First-principles data

| compound | symmetry | case | method | remark | result | experiment |
|---|---|---|---|---|---|---|
| PdAuSn8 | C222 | +1.6% uniaxial strain along [010] | DFT-PBEsol | doubtful | near-Fermi-level density of states (DOS, window half-width ≈ 0.2 eV) 0.432 states/eV per atom; strain energy Es 0.518 meV/atom | - |
| ordered Hf0.25Ti0.75Si0.75Ge0.25 | Pm | - | DFT-PBEsol | - | near-Fermi-level density of states (DOS, window half-width ≈ 0.2 eV) 0.306 states/eV per atom | - |
| Pt3S2Se4 | Cm | under uniaxial strain of -1% in the [001] direction | DFT (LDA) | - | near-Fermi-level density of states (DOS, window half-width ≈ 0.2 eV) 0.199 states/eV per atom; strain energy Es 0.571 meV/atom; uniaxial stress σ (positive in tension) -0.849 GPa | - |
| NaGa4 | I4/mmm | +1% axial strain along [001] at fixed cross-section | AM05 | - | near-Fermi-level density of states (DOS, window half-width ≈ 0.2 eV) 0.203 states/eV per atom; strain energy Es 0.930 meV/atom; uniaxial stress σ (positive in tension) 1.196 GPa | - |
| Cu2FCl | P4/mmm | - | DFT-PBEsol | doubtful | near-Fermi-level density of states (DOS, window half-width ≈ 0.2 eV) 0.056 states/eV per atom | - |
| TiVO4 | I-4m2 | - | DFT (LDA) | - | near-Fermi-level density of states (DOS, window half-width ≈ 0.2 eV) 0.541 states/eV per atom; spin polarization near the Fermi level 91.15 %; max. atomic spin moment ms 1.013 Bohr magnetons | - |
| W3Ge2Si4 | Fmm2 | biaxially strained by +1.6% in the (010) plane, cell otherwise fixed | DFT-PBEsol | doubtful | near-Fermi-level density of states (DOS, window half-width ≈ 0.2 eV) 0.156 states/eV per atom | - |
| Ni | Fm-3m | - | DFT-PBE | - | near-Fermi-level density of states (DOS, window half-width ≈ 0.2 eV) 1.604 states/eV per atom; average band velocity magnitude at EF 2.925 10⁵ m/s; spin polarization near the Fermi level -79.03 %; max. atomic spin moment ms 0.651 Bohr magnetons; G_VRH 93.05 GPa; polycrystalline Young's modulus (Hill) 240.4 GPa | ordered moment = 0.62 μB (for Ni, neutron scattering), shear modulus = 80 GPa, Young's modulus = 200 GPa (fcc) |